Calculated properties

Within GGA-PBE, Ag5Ti2F13 [C2/m] (biaxial ε_∥ = +1.5%, (001) plane) is found to have a cell volume per atom of 14.7 A^3/atom.
MnRuIrSn7 [Fmm2] was studied in GGA-PBE, where its cell volume per atom equals 21.4 A^3/atom.
Within GGA-PBEsol, ordered Ga0.5Al0.5N [P3m1] is found to have a cell volume per atom of 10.9 A^3/atom.
zinc blende AlN was studied in optB86b-vdW, where its cell volume per atom equals 10.6 A^3/atom. Experimentally, AlN (P63mc) has a volume of 10.43 Å³/atom (diffraction).
Within MACE-MPA-0+D3(BJ) (machine-learned potential), ordered In0.5Ga0.5S [R3m] is found to have a cell volume per atom of 24.3 A^3/atom.
Pt2Ge [Pnma] was studied in GGA-PBEsol, where its cell volume per atom equals 15.3 A^3/atom.
Within GGA-PBEsol, LaWAs3 [R-3c] is found to have a cell volume per atom of 22.2 A^3/atom.
Within GGA-PBEsol, Ca2Mg2HfScGe4 [Amm2] (biaxial ε_∥ = +1.6%, (001) plane) is found to have a cell volume per atom of 21.1 A^3/atom.
Ba2S3 [I41md] was studied in GGA-PBE, where its cell volume per atom equals 30.0 A^3/atom.
wurtzite ZnS [P6_3mc] was studied in GGA-PBE, where its cell volume per atom equals 20.2 A^3/atom. When ZnS (P63mc) is measured, the volume is 19.81 Å³/atom (diffraction).
ScGa2AlO6 [R3] (+2.4% [0001] uniaxial strain) was studied in GGA-PBEsol, where its cell volume per atom equals 10.0 A^3/atom.
Within GGA-PBE, Pb2SbBr [P3m1] is found to have a cell volume per atom of 39.5 A^3/atom.